| compound | symmetry | case | method | remark | result | expt. |
|---|---|---|---|---|---|---|
| Be4Li4AsP3 | No. 44 | - | r²SCAN | - | electron band mass 0.33 m0 | - |
| Sr3TaN3 | Cmcm | - | mBJ | - | calculated minimum direct band gap 1.574 eV | - |
| Zn3Mg3S5Se | No. 156 | - | LDA | - | directionally averaged hole effective mass (harmonic mean) 0.403 m0 | - |
| TiRu4 | I4/m | - | GGA-PBEsol | - | calculated E_gap 0.0 eV | - |
| Ti2LaKO6 | No. 12 | -2% uniaxial strain along [010] | LDA | - | calculated E_gap 3.2 eV | - |
| ordered In0.4Al0.6As | No. 119 | - | r²SCAN | - | volume 25 A^3/atom | - |
| Zr2B | No. 166 | - | vdW-DF3-opt2 | - | volume 17 A^3/atom | - |
| AuAgW10 | No. 12 | - | GGA-PBEsol | - | Debye temperature from elastic wave velocities 259.6 K | - |
| CuZn2Mg3Sr6 | No. 65 | - | r2SCAN+D4 | doubtful: it includes the strain energy of another functional's geometry | ΔH_mix relative to Sr2MgZn (P4/mmm) and Sr2MgCu (P4/mmm) 2.659 meV/atom | - |
| CsRbIn2I4 | C2 | - | r²SCAN | - | Cs–neighbour distance averaged over the 6 closest atoms 3.767 Å; Rb–neighbour distance averaged over the 6 closest atoms 3.735 Å | - |
| Hg2SSe | P-4m2 | - | SCAN+rVV10 | - | E_form -0.2 eV per atom | - |
| InNiPtSc | No. 119 | - | MACE-MPA-0 (machine-learned potential) | - | volume 17 A^3/atom | - |
| Al2MgSe4 | No. 121 | - | r²SCAN | without LO-TO splitting | highest phonon wavenumber at q = 0 (without LO–TO splitting) 419 cm⁻¹ | - |
| gamma-GeSi2N4 | - | at 7.5 GPa | mBEEF | - | volume 8 A^3/atom | - |
| Zn4CuPd | No. 12 | - | PET-OMat-S (machine-learned potential) | - | E_form -0.2 eV per atom | - |
| CsRbI2 | P-6m2 | - | GGA-PBEsol | - | volume 52 A^3/atom | - |
| Ti2CuB2 | P4/mbm | - | SevenNet-0 (machine-learned potential) | without LO-TO splitting | highest phonon wavenumber at q = 0 (without LO–TO splitting) 957 cm⁻¹ | - |
| chalcopyrite-type CuPN2 | - | - | r²SCAN | - | a-axis lattice constant 4.460 Å; unit-cell parameter c 7.671 Å; ρ 5.334 g/cm^3; ⟨dNN⟩ 1.757 Å; minimum distance from N to its nearest neighbors 1.643 Å; longest center-to-vertex distance in the N coordination polyhedron 1.643 Å | a = 4.503, c = 7.616 Å (powder X-ray diffraction) |
| Ag4PdCa | No. 216 | - | GGA-PBEsol | - | min. optical phonon freq. at Γ (imag. as negative) 36.19 cm⁻¹; electron-phonon coupling strength λ 0.292; electronic mean free path at T = 300 K 12.58 nm | - |
| TaFeSrBaO6 | No. 216 | - | CHGNet 0.3.0 (machine-learned potential) | not the ground state | Hill shear modulus 68.82 GPa; VRH Young's modulus 177.1 GPa; highest zone-center phonon frequency of the computed cell 781.5 cm⁻¹; ΔH_mix relative to Ba2FeTaO6 (Fm-3m) and Sr2FeTaO6 (Fm-3m) 1.033 meV/atom; Poisson's ratio (Hill) 0.286; polycrystalline P-wave velocity 5.763 km s⁻¹ | - |
| BiSn4In4Sb3 | No. 215 | - | LDA | - | E_form 0.1 eV per atom | - |
| AgCaCoH6 | F-43m | - | PET-OMat-S+D3(BJ) (machine-learned potential) | - | Hill shear modulus 31.48 GPa; VRH Young's modulus 81.27 GPa; elastic stiffness constant C11 102.3 GPa; elastic stiffness constant C12 46.01 GPa; elastic stiffness constant C44 33.89 GPa; Poisson's ratio (Hill) 0.291 | - |
| Sn2HfSr2BaO9 | No. 156 | - | HSE06 | - | calculated minimum direct band gap 4.937 eV | - |
| CrB-type ScSi | - | - | r²SCAN | - | density of states within about 0.4 eV of the Fermi energy 0.490 states/eV per atom | - |
| Zr2HfO6 | No. 162 | - | r²SCAN | - | directionally averaged hole effective mass (harmonic mean) 1.096 m0 | - |
| B4NAs2Bi | No. 82 | - | SevenNet-l3i5 (machine-learned potential) | - | volume 14 A^3/atom | - |
| Cd2ZnMg2O5 | No. 44 | - | r²SCAN | - | volume 13 A^3/atom | - |
| TiNbTa | No. 74 | - | r²SCAN | - | Debye temperature from elastic wave velocities 254.7 K | TiNbTa (alloy, Im-3m): Debye temperature = 222 K (calorimetric, T³ term of normal-state heat capacity) |
| Pt2Mn3 | No. 123 | -2% uniaxial strain along [100] | GGA-PBEsol | not the ground state; doubtful | volume 14 A^3/atom | - |
| SnRh3 | No. 139 | -1% biaxial strain in the (100) plane | r²SCAN | - | volume 15 A^3/atom | - |
| VZrI6 | No. 162 | - | PET-OMat-S+D3(BJ) (machine-learned potential) | not the ground state | volume 36 A^3/atom | - |
| PbZrCaO5 | No. 2 | -1.2% uniaxial strain along [100] | r²SCAN | - | min. optical phonon freq. at Γ (imag. as negative) 58.75 cm⁻¹; ε∞ (isotropic average) 4.755; polarization-averaged long-wavelength refractive index 2.181 | - |